Formula & Space group & Method & Result & observed \\
\hline
Zr$_5$Mo(111) surface & C2/m, monoclinic & r2SCAN & WF 3.5 eV & - \\
TaW & Fd-3m, cubic & Eliashberg theory (on r2SCAN's linear response, with PBEsol's spin-orbit correction) & Sommerfeld constant from r2SCAN with any spin-orbit coupling correction included 5.19 mJ/(mol K²); superconducting transition temperature from anisotropic Eliashberg theory in r2SCAN, including any correction for spin-orbit coupling 0.3 K; electron-phonon coupling parameter λ$_{el}$-ph 0.40; isotropic Eliashberg T$_c$ (r2SCAN, SOC-corrected where applicable) 0.2 K; clean-limit λ$_L$ (r2SCAN, SOC-corrected where applicable) 31 nm; ξ$_{clean}$ (r²SCAN, incl. spin-orbit coupling correction, if any) 2741 nm & - \\
Sr2Bi2ZnTi3O12 & R3 & r2SCAN & total magnetic moment per atom 0.0 μ_B/atom & - \\
Ba3Mn2O8 & R-3m & r2SCAN+U & incompressibility 79 GPa & - \\
PbMgS$_2$ & R-3m, rhombohedral & r2SCAN & calculated bandgap energy 1.1 eV & - \\
Hf$_2$Pt$_2$InSb & I-42d, tetragonal & r2SCAN with the gap of HSE06, with independent particles & k$_{film}$(365 nm) 2.87; real part of the film's complex refractive index at 365 nm 3.83 & - \\
wurtzite gallium(III) antimonide & P6$_3$mc, hexagonal & r2SCAN+rVV10 & incompressibility 56 GPa & GaSb (F-43m): bulk modulus 57 GPa \\
Cs$_2$NaLiHfO$_4$ & P-1, triclinic & HSE06 & enthalpy of formation -2.2 eV atom⁻¹ & - \\
Sn5SeS4 & Ama2 & r2SCAN & total magnetic moment per atom 0.0 μ_B/atom & - \\
MgPt$_3$O$_6$ & Cmmm, orthorhombic & r2SCAN, quasi-harmonic to first order & average linear CTE at 300 K (r2SCAN) 5.9 ppm/°C; average linear thermal expansion coefficient from 300 to 1000 K calculated with r2SCAN 7.4 ppm/°C; thermodynamic Gruneisen parameter γ$_{th}$ at T = 300 K from the r2SCAN meta-GGA 1.36; α$_V$ B$_T$ (300 K, r²SCAN) 3.63 MPa/K & - \\
beta-gallium(II) selenide & P6$_3$/mmc, hexagonal & HSE06 & calculated minimum vertical gap between the valence and conduction bands 1.67 eV; calculated E$_g$ (with SOC) 1.65 eV & smallest direct gap 1.97 eV (powder, diffuse reflectance), band gap 2.01 eV (295 K, photoluminescence peak) \\
MgAu$_2$O$_4$ & I4$_1$/a, tetragonal & HSE06 & calculated minimum vertical gap between the valence and conduction bands 3.10 eV; density 9.63 g/cm^3; E$_{compound}$ − E$_{competing}$ phases 54 meV atom⁻¹ & - \\